1. ZnTeO4 (P2/c): PBE volume 11.7 Å³ per atom
2. ordered Ge₀.₄Si₀.₆ (Imm2, orthorhombic), uniaxial strain ∥ [001]: -0.5%: Tersoff (force field) volume 21.0 Å³ per atom
3. InIrLi₂ (F4̄3m, cubic), at 5 GPa: r²SCAN+SOC volume 14.6 Å³ per atom [measured: InIrLi2 (Fm-3m) at ambient pressure: volume = 17.01 Å³/atom (diffraction)]
4. ordered CsPbCl₁.₅Br₁.₅ (P4̄m2, tetragonal): PET-OMAD-S (machine-learned potential) volume 38.0 Å³ per atom
5. Ir₂PtSi₄Ti (Pm, monoclinic), uniaxial strain ∥ [010]: -2%: r2SCAN volume 15.2 Å³ per atom
6. Co₄NbTi (Pmma, orthorhombic): PET-OMat-S (machine-learned potential) volume 12.4 Å³ per atom
7. matlockite-type bismuthyl iodide: PBE+D3(BJ) volume 24.3 Å³ per atom [measured: volume = 24.34 Å³/atom (295 K, diffraction)]
8. ordered Ga₀.₇₅Al₀.₂₅As (Pm, monoclinic), (001) in-plane biaxial strain of -2%: GFN1-xTB (tight binding) volume 22.7 Å³ per atom
9. TaNb2N3 (Pmn21), +0.8% biaxial strain in the (001) plane: PBE volume 11.1 Å³ per atom
10. TaNb3As2Sb2 (Cm): PBE volume 19.7 Å³ per atom
11. Ti2N2S (Cmc21), at 8 GPa: PET-MAD-S 1.6 (machine-learned potential) volume 14.7 Å³ per atom
12. Ni₂Pd (Immm, orthorhombic): MEAM (force field) volume 12.4 Å³ per atom
13. tin(IV) nitride (P31c, trigonal): SevenNet-l3i5 (machine-learned potential) volume 17.5 Å³ per atom
14. AsB₆N₅ (Cm, monoclinic), at 8 GPa: PBEsol volume 6.9 Å³ per atom
15. NiRu₂Zn (P4/mmm, tetragonal): revPBE volume 13.4 Å³ per atom
16. AgCd2AlS4 (Pmn21): PET-MAD-S 1.6 (machine-learned potential) volume 23.3 Å³ per atom
17. Cu₂Pt (P3̄m1, trigonal): WC volume 12.9 Å³ per atom
18. RhPt2Pd2Au3 (P2/m), -2% biaxial strain in the (001) plane: PET-OMat-S (machine-learned potential) volume 15.8 Å³ per atom
19. Cu₃S₂Se (P6̄m2, hexagonal): SevenNet-l3i5 (machine-learned potential) volume 18.1 Å³ per atom
20. α-lithium metaaluminate (R3̄m, rhombohedral), at 6 GPa: r²SCAN+D3(BJ) volume 7.7 Å³ per atom [measured: LiAlO2 (P41212) at ambient pressure: volume = 10.43 Å³/atom (345 K, diffraction)]
21. SnGeTe2 (P4mm): r²SCAN+rVV10 volume 30.5 Å³ per atom
22. CdS₃Zn₂ (Imm2, orthorhombic): PET-OMat-S+D3(BJ) (machine-learned potential) volume 21.2 Å³ per atom
23. NiCu2Zn (P4/mmm), +0.8% biaxial strain in the (001) plane: PBEsol volume 11.5 Å³ per atom [measured: unstrained NiCu2Zn (P4/mmm): volume = 12.01 Å³/atom (diffraction)]
24. K6SbBi (P-6m2): PBE volume 45.4 Å³ per atom